DFT results

We ran r²SCAN on ordered CdSe0.75Te0.25 in Cm and found that its theoretical smallest direct gap is 0.808 eV.

When K2PdC2 in P-3m1 ((10-10)-plane biaxial strain: -2.25%, cell clamped out of plane) is calculated with GGA-PBEsol (remark: without LO-TO splitting), the maximum zone-center phonon frequency (no LO-TO splitting) is 1902 cm⁻¹. In the lab, unstrained K2PdC2 (P-3m1) shows a highest zone-centre phonon of 1850 cm⁻¹ (powder, Raman).

We ran PET-MAD-S 1.6 (machine-learned potential) on ordered Ca0.5Sr0.5SnSe3 in Imm2 and found that its mean atomic volume is 27.8 Å^3/atom.

We ran EAM (force field) on Fe2Co3Pt3 in P-4m2 ((001)-plane biaxial strain: +1.6%, cell clamped out of plane) and found that its strain energy is 8.295 meV atom⁻¹ and its mean in-plane normal stress in the tension-positive convention is 6.561 GPa.

We ran GGA-PBE on Ti4Sn2CN in P-3m1 and found that its mean density of states in a window of roughly ±0.2 eV centred on E_F is 0.602 states/eV per atom.

We ran r²SCAN on Fe2CoNi in P4/mmm and found that its mean density of states in a window of roughly ±0.4 eV centred on E_F is 0.797 states/eV per atom, its degree of spin polarisation around E_F is -67.78 % and its largest local magnetic moment (spin contribution) is 3.002 Bohr magnetons.

We ran r²SCAN on TiNbSiGe in Pmm2 (under biaxial strain of -2% in the (001) plane) and found that its lattice constant a is 3.513 Å, its unit cell dimension b is 7.429 Å, its unit cell dimension c is 4.735 Å, its density is 6.489 g/cc, its average nearest-neighbour interatomic distance is 2.558 Å and its shortest Nb–X distance (X in the first shell) is 2.541 Å.

We ran r²SCAN on LuPrSn6 in P4/mmm (under biaxial strain of +0.8% in the (001) plane) and found that its mean density of states in a window of roughly ±0.2 eV centred on E_F is 0.701 states/eV per atom, its degree of spin polarisation around E_F is 36.81 % and its largest local magnetic moment (spin contribution) is 2.190 Bohr magnetons.